crystal & space group & case & theory & calculated band gap [eV] & experiment \\
\hline
PbSnAg5O6 & #149 & -2.25% uniaxial strain along [11-20] & RPBE & 0.00 & - \\
ordered Cd0.5Zn0.5Se0.5S0.5 & #25 & -1% biaxial strain in the (001) plane & DFT (PBE) & 0.87 & Cd0.5Zn0.5Se0.5S0.5 (wurtzite, P63mc): band gap 2.43 eV (film, 300 K, optical transmission) \\
orthorhombic MoB & - & - & LDA (VWN) & 0.00 & band gap 0 eV (β, metallic, no gap) \\
ordered SnZr0.5Ti0.5O3 & #38 & +1.5% biaxial strain in the (001) plane, other dimensions held & DFT (PBE) & 2.17 & - \\
SbAsTa2O8 & #1 & - & HSE06@PBE & 3.85 & - \\
PtSeTe & #156 & -2.4% uniaxial strain along [11-20] & DFT (PBEsol) & 0.00 & - \\
cubic GeTe & Fm-3m & - & r2SCAN meta-GGA & 0.26 & GeTe (amorphous): optical gap 0.7 eV (298 K, Tauc extrapolation, optical absorption) \\
ordered GaSe0.5S0.5 & - & nanosheet & DFT (PBE) & 2.03 & - \\
Al5NP3As & #44 & - & r2SCAN+D3(BJ) & 1.60 & - \\
MoW2TaSe8 & #25 & - & rev-vdW-DF2 & 0.00 & - \\
YP2 & #191 & - & LAK & 0.00 & - \\
BiIn2Pd2 & #156 & on the lattice of Ni2In2Bi & LDA (VWN) & 0.00 & - \\
BiInPt6 & #123 & - & DFT-LDA & 0.00 & - \\
Ta2Pb4O9 & #164 & - & PBE0@PBE & 4.13 & - \\
Ti2ZrBa3O9 & #65 & - & vdW-DF-cx & 2.03 & - \\
ordered Mg0.5Zn0.5S0.5Se0.5 & #156 & +3% biaxial strain in the (0001) plane & DFT (PBE) & 1.52 & - \\